strontium iodide [R-3m] by HSE06+D3 => calculated direct band gap 4.978 eV
Zr2Ag3 [P4/nmm] by PET-MAD-S 1.6 (machine-learned potential) => atomic volume 19.4 Å³ per atom
Ca2Pd [I4/mmm] by HSE (remark: doubtful) => D(E) averaged from about 0.2 eV below to about 0.2 eV above E_F 0.439 states/eV per atom
MnFeB2 [Amm2] by GGA-PBEsol => magnetic moment 0.75 μB per atom [lab value: MnFeB2 (alloy, Pnma): saturation moment per atom = 0.6816 μB (magnetometry)]
sodium chloride [Cmcm] by DFT-LDA => calculated bandgap energy 4.31 eV [lab value: NaCl (phase not stated): band gap = 8.5 eV (approximate, exciton absorption not clearly separated, optical absorption)]
CsRbSr2P2 [P4mm] by LAK => electron effective mass 0.31 mₑ
Al4AsSb3 [P-4m2], +2% axial strain along [100] at fixed cross-section by RS-DDH => calculated bandgap energy 1.28 eV
Fr2Tl3InCl6 [Amm2] by optB88-vdW (remark: doubtful: it includes the strain energy of another functional's geometry) => ΔH_mix relative to FrTl2Cl3 (I4/mmm) and FrIn2Cl3 (I4/mmm) 1.198 meV per atom